zirconia [#12]; PBE; incompressibility 159 GPa; vs expt.: ZrO2 (P21/c): bulk modulus 159 GPa (powder, 298 K, synchrotron X-ray diffraction under hydrostatic pressure)
K₂CdHgCl₆ [#123]; PBEsol; calculated VBM–CBM gap 0.0 eV
PtPd2 [P-3m1]; SevenNet-l3i5 (machine-learned potential); E_f 0.0 eV atom⁻¹
α-titanium aluminum carbide 312, under biaxial strain of -3% in the (0001) plane; PET-OMAD-S (machine-learned potential); volume 12 Å³ per atom